First-principles data

| crystal | symmetry | lab value | functional | remark | result |
|---|---|---|---|---|---|
| sodium copper manganese fluoride (Na2CuMnF6) | P21/c, No. 14 | - | r2SCAN+U | - | ΔEf -2.65 eV/atom |
| thorium ruthenium boride (Th2Ru5B4) | Fmmm, No. 69 | - | r²SCAN | - | ΔEf -0.58 eV/atom |
| cesium silver telluride (Cs4Ag2Te3) | I-4, No. 82 | - | r²SCAN | - | ΔEf -0.89 eV/atom |
| manganese fluoride (Mn4F13) | P1, No. 1 | - | r2SCAN+rVV10 | - | maximum atomic magnetic moment μ_max 3.45 μB; magnetization 0.88 T; energy by which FM order is favored over the best competing order 3 meV per magnetic atom |
| CoSO4·H2O | C2/c, No. 15 | volume = 9.82 Å³/atom (diffraction) | GGA-PBE | - | mean atomic volume 10.3 Å3/atom |
| vacancy-ordered double perovskite Rb2MnCl6 | Fm-3m, No. 225 | volume = 26.45 Å³/atom (diffraction) | GGA-PBE | - | mean atomic volume 29.0 Å3/atom |
| LaHBr2 | P63/mmc | - | HSE06+D3 | - | calculated minimum vertical gap between the valence and conduction bands 4.85 eV; mass density 5.16 g/cm3; E_compound − E_competing phases -42 meV per atom |
| cesium thulium zinc selenide (CsTmZnSe3) | Cmcm, No. 63 | - | HSE | 4f levels left out | calculated minimum vertical gap between the valence and conduction bands 3.13 eV |
| intermetallic Rh3Tl4Pb2 | I4/mcm, No. 140 | - | r²SCAN | - | mean atomic volume 21.7 Å3/atom |
| actinium gold uranium oxide (AcAuUO6) | I-4, No. 82 | - | r2SCAN+rVV10 | - | mean atomic volume 16.4 Å3/atom |
| CaCo2SiO6 | Pm | - | r2SCAN+U | - | mean atomic volume 9.2 Å3/atom |
| YMoIBr5 | F222, No. 22 | - | r2SCAN+rVV10 | - | mean atomic volume 42.7 Å3/atom |